Calculated properties

- hexagonal La2O3 in P-3m1, -3% biaxial strain in the (0001) plane: PBEsol (remark: without LO-TO splitting) top optical phonon 446 cm-1; vs measured: unstrained La2O3 (P-3m1): highest zone-centre phonon = 408 cm⁻¹ (single crystal, Raman spectroscopy)
- orthorhombic Co4Nb2TaTi in #38: PET-OMat-S (machine-learned potential) (remark: without LO-TO splitting) top optical phonon 264 cm-1